Task: estimate the HSE06 result for scheelite-type lutetium(III) phosphate.
Answer: calculated direct band gap 7.875 eV
Experimentally, LuPO4 (I41/amd) has an optical gap of 8.6 eV (host exciton creation energy).

Task: estimate the BEEF-vdW result for PtTiO4(110) [I4_1md] (film 13.8 angstroms in thickness).
Answer: calculated direct band gap 0.514 eV

Task: estimate the r²SCAN+D3(BJ) result for a two-dimensional structure of ε-indium(II) selenide [P-6m2] (3 layers thick).
Answer: calculated direct band gap 1.285 eV
When InSe (P-6m2) is measured, the optical gap is 1.9 eV (film, 2 layers, 300 K, photoluminescence).

Q: What does HISS+SOC give for CdI2 (cadmium diiodide) [P-3m1]?
A: The calculated direct band gap is 3.484 eV.
When CdI2 (P63mc) is measured, the smallest direct gap is 3.8 eV (at an unstated temperature, by optical reflectivity, on a single crystal).

Task: estimate the SG4 result for Bi2Si2O7 [C2/m].
Answer: calculated direct band gap 2.462 eV

Task: estimate the PBEsol result for YNaSSe(11-20) [R3m] (film 8.0 angstroms in thickness).
Answer: calculated direct band gap 2.193 eV

Q: What does HSE06 give for the (110) surface of RaO [Fm-3m] (10.0 Å film)?
A: The calculated direct band gap is 2.052 eV.

Q: What does HSE06 give for BaCa3Ge2 [Pmc21]?
A: The calculated direct band gap is 0.688 eV.

Q: What does HSE03 give for Cd5SeTe4(100) [I-4m2] (film 4.5 angstroms in thickness)?
A: The calculated direct band gap is 2.355 eV.
In the lab, bulk Cd5SeTe4 (alloy, F-43m) shows a band gap of 1.43 eV (photoluminescence).

Q: What does HSEsol give for a two-dimensional structure of Sb6Se2Te7 [Cm] (1-layer-thick film)?
A: The calculated direct band gap is 1.177 eV.

Q: What does PBEsol give for Al2GaN3(100) [C2/m] (film 12.3 angstroms in thickness)?
A: The calculated direct band gap is 1.885 eV.
Experimentally, Al2GaN3 (alloy, P63mc) has a band gap of 4.87 eV (film, optical transmittance and reflectance).

Q: What does HSE06 give for Si2GeN4(010) [P2_1/m] (film 4.4 angstroms in thickness)?
A: The calculated direct band gap is 1.877 eV.

Q: What does r²SCAN+D3(BJ) give for K2NiF4-type calcium orthosilicate(100) (film 7.1 angstroms in thickness)?
A: The calculated direct band gap is 3.860 eV.

Q: What does HISS give for a (010)-oriented film of HgCdMgS3 (~8 Å thick ({100} of the parent tetragonal lattice), outermost S replaced by Te)?
A: The calculated direct band gap is 1.832 eV.

Task: estimate the MS0 result for TeO3 [R-3c].
Answer: calculated direct band gap 1.928 eV

Q: What does r2SCAN give for the (010) surface of Ag2HgGeSSe3 [Cm] (4.1 Å film)?
A: The calculated direct band gap is 2.152 eV.

Task: estimate the HISS result for Zn2Cd3Te5(100) [I-4m2] (film 6.7 angstroms in thickness).
Answer: calculated direct band gap 2.555 eV
Experiment gives Zn0.40Cd0.60Te (alloy, F-43m) a band gap of 1.84 eV (film, 4.5 K, exciton photoluminescence plus binding energy).

Q: What does HISS give for the (001) surface of SnO2 [Pnma] (5.6 Å film)?
A: The calculated direct band gap is 3.917 eV.
In the lab, bulk SnO2 (P42/mnm) shows a band gap of 3.6 eV (300 K, optical).

Task: estimate the HSE06 result for Tl5Cl3Br2(010) [C2/m] (film 8.8 angstroms in thickness).
Answer: calculated direct band gap 3.769 eV

Q: What does HSE06 give for ScRbCs2F6(110) [Fm-3m] (film 9.9 angstroms in thickness)?
A: The calculated direct band gap is 7.121 eV.

Q: What does HISS give for RhInO3 perovskite(100) (film 10.8 angstroms in thickness)?
A: The calculated direct band gap is 2.811 eV.

Task: estimate the HSE06 result for Pb3SeTe2(010) [C2/c] (film 20.2 angstroms in thickness).
Answer: calculated direct band gap 0.945 eV

Task: estimate the TM result for BaAu2SiSe4 [I222].
Answer: calculated direct band gap 1.243 eV

Task: estimate the HISS result for AlGa2InP4(11-20) [P3m1] (film 5.9 angstroms in thickness).
Answer: calculated direct band gap 2.133 eV